Computed values

- Mg₂BeCd₃Te₆ (P3m1): HSE computed band gap 1.97 eV
- Nb₂Se₃ (P2₁/m), +3% shear strain between [001] and [010]: HSE computed band gap 0.00 eV [measured: unstrained Nb2Se3 (P21/m): band gap 0 eV (a metal, no gap)]
- Cd₃MnS₃Se (P4/mmm): HSE (remark: not the ground state; doubtful) computed band gap 0.30 eV
- TiCoSi (P6̄2m), +2.25% shear strain between [11-20] and [0001]: LAK computed band gap 0.00 eV
- InSc₂Al₄N₇ (R3m): HSE computed band gap 2.68 eV
- Sr10N4SeS3 (P1), -1% biaxial strain in the (010) plane: r²SCAN computed band gap 1.12 eV
- GaAlNBi (Pmn21), on the lattice of GaAlNSb: HSE06+D3(BJ) computed band gap 0.00 eV
- MnMoFe2As4 (Pm): HISS computed band gap 0.00 eV
- Hf₂TaS₂Se₄ (P3m1), -1.6% uniaxial strain along [0001]: HSE computed band gap 0.00 eV
- MgCd3TeSe3 (Cm): HSE computed band gap 1.69 eV
- BaLaPt (P4/nmm): HSE computed band gap 0.00 eV
- Y4Cu4Se3STe4 (Pm): GGA-PBEsol computed band gap 0.89 eV
- TiMoS₄ (P6̄m2), -1% biaxial strain in the (0001) plane: rev-vdW-DF2 computed band gap 0.00 eV
- CrGaBr₂F (P4/mmm), spins alternating (100) planes: r²SCAN (remark: doubtful: so small a gap may close between the k-points) computed band gap 0.01 eV
- Mg₂NiO₃ (P3̄m1): evGW@r2SCAN computed band gap 6.21 eV
- C₈H₄I₂O₂ (C2/c): OFR2 computed band gap 3.29 eV